Within SevenNet-l3i5 (machine-learned potential), LaPdAuZn in R3m (remark: without LO-TO splitting) is found to have an ω_max(Γ) of 171 cm^-1. Al₄PtRu₃ in Pmmm, #47 was studied in OFR2, where its formation energy from the elements equals -0.80 eV atom⁻¹. Zn₄Hg₃Se₇ in R3, #146 (same cell size and shape as Cd₃Zn₄Se₇) was studied in DD-PBE0, where its calculated Eg (direct) equals 0.916 eV. Within PBEsol, ZrSe₂ in Pbca, #61 (remark: without LO-TO splitting) is found to have an ω_max(Γ) of 259 cm^-1. Within MACE-MPA-0 (machine-learned potential), L12 Ir₃Nb is found to have an atomic volume of 15.2 A^3/atom. In experiments on it, the volume is 14.75 Å³/atom (diffraction). Within PBEsol, AlGaNP in R3m, #160 (P = 2 GPa) (remark: without LO-TO splitting) is found to have an ω_max(Γ) of 677 cm^-1. zinc-blende BeSe in F-43m was studied in G0W0+BSE, where its refractive index n at 589 nm with electron-hole interaction equals 2.499. Within r2SCAN, In5GaAsP3Sb2 in P1 is found to have an average bond length from As to its 4 closest atoms of 2.617 Å.